Computed values

crystal; space group; theory; remark; highest-frequency Γ mode without LO–TO splitting [cm^-1]; expt.
IO2F (iodyl fluoride); Cc; r2SCAN meta-GGA; without LO-TO splitting; 885; -
Sr2Nb2O7 (strontium pyroniobate); P2_1; r2SCAN meta-GGA; without LO-TO splitting; 870; Sr2Nb2O7 (Cmc21): highest zone-centre phonon 864.9 cm⁻¹ (300 K, Raman scattering)
Rb3Au3P2; R-3m; r²SCAN+rVV10; without LO-TO splitting; 336; -
orthopyroxene magnesium metagermanate; -; r2SCAN meta-GGA; without LO-TO splitting; 920; highest zone-centre phonon 903 cm⁻¹ (powder, micro-Raman spectroscopy)
Cd(IO3)2; Pca21; r2SCAN meta-GGA; without LO-TO splitting; 812; Cd(IO3)2 (P212121): highest zone-centre phonon 813 cm⁻¹ (powder, 35 K, infrared absorbance)
tetragonal barium cyanamide; -; HSE06 hybrid DFT; without LO-TO splitting; 2022; highest zone-centre phonon 1960 cm⁻¹ (tetragonal, powder, FT-IR)
Bi2SnSe4; C2/m; r²SCAN+rVV10; without LO-TO splitting; 164; -
Cs2SrCl4; Pbam; r²SCAN+rVV10; without LO-TO splitting; 222; -
Na2Be4O5; Cm; r2SCAN meta-GGA; without LO-TO splitting; 1070; -
LiCa4(BO3)3; Cc; r2SCAN meta-GGA; without LO-TO splitting; 1339; -
HfMo2O8; P213; r2SCAN meta-GGA; without LO-TO splitting; 1022; -
Cs2ZrF6 (cesium hexafluorozirconate); P-3m1; r2SCAN meta-GGA; without LO-TO splitting; 568; -
Li3ClF6; C2/m; HSE06 hybrid DFT; without LO-TO splitting; 653; -
BaCd2P2; P-3m1; r²SCAN+rVV10; without LO-TO splitting; 263; highest zone-centre phonon 262 cm⁻¹ (powder, Raman)
ZrGe2O6; C2; r2SCAN meta-GGA; without LO-TO splitting; 960; -
SrNb2O6 (strontium metaniobate); Pmc2_1; r2SCAN meta-GGA; without LO-TO splitting; 934; -